Calculated properties

Calculations on Eu2PdH6 in I4/mmm with r2SCAN yield a nearest-neighbour bond length d(Pd–H) of 1.70 Å and a nearest-neighbour bond length d(Eu–H) of 2.35 Å.
With r2SCAN, we obtain for Na3Mg2NpSe6 in C2/m a nearest-neighbour bond length d(Np–Se) of 2.76 Å, a nearest-neighbour bond length d(Mg–Se) of 2.77 Å and a nearest-neighbour bond length d(Na–Se) of 2.99 Å.
Calculations on FeCr2Te4 in C2/m with r2SCAN (remark: metallic, and in good metals electrons carry most of the heat) yield a ratio of bulk modulus to shear modulus of 1.68, a longitudinal sound velocity of 3.63 km/s, a transverse wave speed c_T of 2.09 km/s, an average elastic wave velocity v_m of 2.32 km/s, a Debye temperature T_D of 238 K and a lower limit of lattice thermal conductivity of 0.52 W m⁻¹ K⁻¹. As measured, it has a Debye temperature of 199 K (single crystal, calorimetric, T^3 term of the heat capacity).
Calculations on LiBS3 in Pnma with r²SCAN shifted to the HSE06 gap yield a calculated absorption edge offset above E_g of 0.58 eV, a photon energy at which the direct absorption coefficient reaches 10 μm⁻¹ of 4.95 eV, an optical absorption coefficient for vertical transitions at a wavelength of 589 nm of 0.00 per μm and a limiting efficiency of a 0.5-micrometre-thick solar cell based on the direct absorption spectrum of 5.3 %.